First-principles data

Within PBEsol0, CdZnNbVO7 [P1] (-3% biaxial strain in the (001) plane, other dimensions held) is found to have a computed bandgap of 5.14 eV. Within r²SCAN+rVV10, monoclinic ordered Mg$_{0.25}$Zn$_{0.75}$O [Cm] is found to have a computed bandgap of 1.86 eV. In experiments on Mg0.25Zn0.75O (alloy, wurtzite, P63mc), the band gap is 3.8 eV (film, 300 K, optical absorption). Within HSE06 hybrid DFT, tetragonal GeO$_{4}$Ti [P$\bar{4}$m2] is found to have a computed bandgap of 3.52 eV. monoclinic AlLuO$_{8}$Ta$_{2}$ [P2] was studied in HSE06 hybrid DFT, where its computed bandgap equals 5.24 eV. Within HSE06 hybrid DFT, tetragonal CaMgS$_{2}$ [P4/mmm] is found to have a computed bandgap of 3.11 eV. Within LAK, orthorhombic BiO$_{4}$Ta [Cmmm] is found to have a computed bandgap of 2.25 eV. Experimentally, BiO4Ta (P-1) has a band gap of 2.77 eV (powder, UV-visible diffuse reflectance). cubic ordered Mg$_{0.75}$Zn$_{0.25}$O [Pm$\bar{3}$m] was studied in r2SCAN meta-GGA, where its computed bandgap equals 2.83 eV. Within RPBE, tetragonal CaO$_{4}$SrTi [I4mm] ((001) biaxial strain, ε = -1%) is found to have a computed bandgap of 2.00 eV. hexagonal diamond Sn [P63/mmc] (started as P63/mmc) was studied in TPSS, where its computed bandgap equals 0.00 eV. As measured, Sn (Fd-3m) has a band gap of 0 eV (at an unstated temperature). monoclinic NbO$_{5}$Ta [P2$_{1}$/m] was studied in HSE06 hybrid DFT, where its computed bandgap equals 3.51 eV. tetragonal Al$_{5}$Ta$_{3}$W$_{2}$ [P4/mmm] was studied in DFT-LDA, where its computed bandgap equals 0.00 eV. monoclinic B$_{6}$N$_{5}$P [Cm] was studied in PBE+D3(BJ), where its computed bandgap equals 0.00 eV.